Simulation summary

Q: What does DFT-LDA give for WC-type niobium(III) nitride (biaxially strained by +2.25% in the (0001) plane)?
A: The volume is 10.9 Å³/atom.
Measurements on unstrained NbN (P-6m2) find a volume of 10.44 Å³/atom (diffraction).